First-principles data

## intermetallic CaPtBi (No. 216)
r²SCAN+rVV10 results
computed energy gap: 0.00 eV

## ZnGa2Se4 (C2/m)
HSE06+D3 results
computed energy gap: 1.81 eV
measured: ZnGa2Se4 (phase not stated): band gap 2.2 eV (298 K, approximate; structure uncertain)

## AgSc(SO4)2 (No. 12)
r²SCAN+rVV10 results
computed energy gap: 3.55 eV

## ordered K0.25Na1.75BeI4 (No. 2)
r²SCAN+rVV10 results
computed energy gap: 4.60 eV

## calcium zinc nitride Ca2ZnN2 (No. 139)
G0W0 with spin-orbit coupling results
computed energy gap: 1.88 eV
measured: band gap 1.6 eV (crystalline Ca2ZnN2, powder)

## NaLaSiO4 (No. 62)
HSE06 results
computed energy gap: 5.68 eV

## Cs2TiOF4 (No. 129)
HSE06 results
computed energy gap: 6.06 eV

## corundum-type indium oxide (No. 167)
DD-r²SCANH with spin-orbit coupling results
computed energy gap: 3.62 eV
measured: band gap 3.0 eV (corundum type, approximate)

## intermetallic PtIn10 (No. 123)
r2SCAN results
computed energy gap: 0.00 eV

## Al2TeO6 (P42/mnm)
DD-r²SCANH with spin-orbit coupling results
computed energy gap: 5.80 eV

## intermetallic Li3Rh2 (No. 139)
r2SCAN results
computed energy gap: 0.00 eV

## CaPoI (No. 129)
r²SCAN+rVV10 results
computed energy gap: 0.00 eV

## Li2TaSbO6 (No. 146)
HSE06 results
computed energy gap: 4.91 eV

## cubic Na3PSe4 (I-43m)
HSE06 results
computed energy gap: 2.01 eV

## Hg3W7As2S12 (No. 174)
HSE06 results
computed energy gap: 1.63 eV

## scheelite-type barium molybdate
HSE06 results
computed energy gap: 5.73 eV
measured: optical gap 4.47 eV (scheelite, powder, ball-milled 30 min at 850 rpm, crystallite size 27 nm, UV-Vis absorption)

## rubidium zinc telluride Rb2ZnTe4 (No. 63)
r²SCAN+rVV10 results
computed energy gap: 1.10 eV

## zircon-type scandium vanadate
HSE06 results
computed energy gap: 4.16 eV
measured: optical gap 3.49 eV (77 K, lowest band of the luminescence excitation spectrum)

## BaCdS2 (Pnma)
HSE06 results
computed energy gap: 2.78 eV

## ZrSn(BO3)2 (No. 148)
HSE06 results
computed energy gap: 4.59 eV

## indium gallium oxide InGaO3 (No. 33)
HSE06 results
computed energy gap: 3.35 eV
measured: InGaO3 (β-Ga2O3 type, C2/m): band gap 3.3 eV (approximate)

## ordered Na0.5Li0.5I (No. 31)
HSE06 results
computed energy gap: 4.58 eV

## titanium tantalum silicide Ti2TaSi (No. 82)
r2SCAN results
computed energy gap: 0.00 eV

## monoclinic potassium chlorate
vdW-DF3-opt2 results
computed energy gap: 5.29 eV
measured: band gap 8.0 eV (reflection and photoemission yield spectra)